{"compound": "Mg-Mo-Ni-Rh compound MgMo2Ni2Rh", "space_group": "I4mm, tetragonal", "method": "DFT (PBEsol)", "volume [Å³ per atom]": 13.5}
{"compound": "LaCuO3", "space_group": "Pbcm", "method": "r2SCAN meta-GGA", "volume [Å³ per atom]": 13.9, "measured": "LaCuO3 (P4/mmm): volume = 11.59 Å³/atom (diffraction)"}
{"compound": "Y4N2STeSe", "space_group": "Cm, monoclinic", "method": "PET-OMat-S+D3(BJ) (machine-learned potential)", "volume [Å³ per atom]": 22.4}
{"compound": "Nb2MnIn", "space_group": "P4/mmm", "method": "MACE-MPA-0 (machine-learned potential)", "volume [Å³ per atom]": 17.5}
{"compound": "Lu-Ni-Sn compound Lu2Ni2Sn", "space_group": "P4/mbm, tetragonal", "method": "r2SCAN meta-GGA", "volume [Å³ per atom]": 18.5}
{"compound": "Zr-Al-In compound Zr4AlIn", "space_group": "Amm2, orthorhombic", "method": "N12", "volume [Å³ per atom]": 21.1}
{"compound": "AuIn2", "space_group": "I4/mcm", "method": "HSE06 hybrid DFT", "volume [Å³ per atom]": 22.3, "measured": "AuIn2 (Fm-3m): volume = 22.91 Å³/atom (diffraction)"}
{"compound": "cesium silver arsenide (Cs2AgAs)", "space_group": "Cmcm, orthorhombic", "method": "DFT (PBEsol)", "volume [Å³ per atom]": 35.2}
{"compound": "InGaAl4P2As4", "space_group": "C2/m, monoclinic", "method": "GFN1-xTB (tight binding)", "volume [Å³ per atom]": 17.2}
{"compound": "Pd-Au-In compound PdAuIn2", "space_group": "Fm-3m, cubic", "method": "DFT (PBEsol)", "volume [Å³ per atom]": 18.3}
{"compound": "rubidium potassium silver arsenide (RbKAgAs)", "space_group": "P2_1/m, monoclinic", "method": "r2SCAN meta-GGA", "volume [Å³ per atom]": 31.4}
{"compound": "lutetium nickel aluminum germanide (Lu3NiAl3Ge2)", "space_group": "P-62m, hexagonal", "method": "PET-OMat-S (machine-learned potential)", "volume [Å³ per atom]": 18.4}